hexagonal Ca₃NP in P6₃/mmc
functional: LDA
volume: 19.8 Å³ per atom
experiment: Ca3NP (Pm-3m): volume 21.16 Å³/atom (diffraction)

rhombohedral La₂RuSe in R3̄m
functional: HSE06
volume: 27.5 Å³ per atom

CdMg2SeTe2 in I-4m2
functional: HSE06
theoretical band gap: 2.31 eV

trigonal CdSbP in P3m1
functional: optB88-vdW
volume: 25.0 Å³ per atom

tetragonal Nb₂Pb in I4/mmm
functional: HSE06
remark: without LO-TO splitting
top optical phonon: 210 cm⁻¹

trigonal ZrNbMo₄ in P3̄m1
functional: HSEsol
elastic constant C33: 251.5 GPa
elastic constant C44: 99.51 GPa
Poisson's ratio (Hill average): 0.346
longitudinal speed of sound in a polycrystal: 5.884 km/s
transverse speed of sound in a polycrystal: 2.855 km/s
elastic Debye temperature: 377.1 K

trigonal Ca₂MgO₃ in P3̄m1
functional: PBEsol
hole mass (harmonic mean over directions): 0.891 m_e
shear modulus (Hill average): 80.79 GPa
Young's modulus (Hill average): 199.5 GPa
elastic constant C11: 225.4 GPa
elastic constant C12: 78.97 GPa

cubic LiMoOsAl in F4̄3m, +1.2% biaxial strain in the (001) plane
functional: PET-OMat-S (machine-learned potential)
lowest optical phonon at the zone centre (negative if imaginary): 171.9 cm⁻¹

rhombohedral barium titanate, +3% biaxial strain in the (10-10) plane, other dimensions held
functional: r2SCAN
energy relative to the unstrained cell: 17.27 meV/atom
mean in-plane stress, positive in tension: 6.872 GPa

hcp Ag in P63/mmc, +2% biaxial strain in the (11-20) plane, other dimensions held
functional: HSEsol
remark: without LO-TO splitting
top optical phonon: 156 cm⁻¹

monoclinic BaGeAs₂O₈ in C2/m, +1% biaxial strain in the (001) plane
functional: DD-r2SCANH
theoretical smallest direct gap: 7.086 eV

Hf2CN4 in P-3m1, -2% uniaxial strain along [0001]
functional: PBEsol
energy relative to the unstrained cell: 4.299 meV/atom
uniaxial stress, positive in tension: -5.424 GPa

rhombohedral LaPdAuAg in R3m
functional: PBEsol
lowest optical phonon at the zone centre (negative if imaginary): 55.32 cm⁻¹
resistivity from phonons at 300 K (in the basal plane): 20.23 μΩ cm
resistivity from phonons at 300 K (along c): 55.57 μΩ cm
electron-phonon coupling constant λ: 0.385
electrons' mean free path at 300 K: 6.784 nm

hexagonal CsYS₂ in P6₃/mmc
functional: PET-OMat-S (machine-learned potential)
mean lattice thermal conductivity at 300 K: 3.192 W/(m K)
lattice thermal conductivity across the c axis at 300 K: 3.693 W/(m K)
lattice thermal conductivity along the c axis at 300 K: 2.189 W/(m K)
mean lattice thermal conductivity at 300 K with a single isotope of each element: 3.198 W/(m K)

ilmenite-type zinc metastannate, -3% biaxial strain in the (0001) plane
functional: PBEsol
volume: 11.0 Å³ per atom

trigonal SnTi₂Te₆ in P3̄1m
functional: HSE06+D3(BJ)
density of states within about 0.2 eV of the Fermi level: 0.403 states/eV per atom

tetragonal MgV₂Rh₃ in P4/mmm, on the lattice of MgTi2Rh3
functional: r2SCAN+rVV10
density of states within about 0.2 eV of the Fermi level: 0.868 states/eV per atom
spin polarisation near the Fermi level: 85.43 %
largest spin moment on one atom: 1.268 μB

rock-salt ZnO in Fm-3m, -0.5% uniaxial strain along [001]
functional: TPSS
volume: 9.9 Å³ per atom
experiment: unstrained ZnO (P63mc): volume 11.90 Å³/atom (293 K, diffraction)

tetragonal KCuI₂ in I4̄2d
functional: HSE06
theoretical smallest direct gap: 2.828 eV

trigonal KLiBe₂Sb₂ in P3̄m1
functional: PET-OMAD-S+D3(BJ) (machine-learned potential)
volume: 20.0 Å³ per atom

CrVO4-type indium vanadate
functional: PBEsol
volume: 13.6 Å³ per atom
experiment: volume 13.53 Å³/atom (diffraction)

Zn2SeTe in I-42d
functional: PBEsol+D3(BJ)
hole mass (harmonic mean over directions): 0.236 m_e

hexagonal SrAuAs in P6₃/mmc, on the lattice of SrAgAs
functional: LDA
remark: doubtful: differences from other cells or methods may come from unequal k-meshes, smearings or other settings; without LO-TO splitting
top optical phonon: 174 cm⁻¹

Sn5S2Te3 in Cm, +2% biaxial strain in the (001) plane
functional: PBEsol
volume: 28.4 Å³ per atom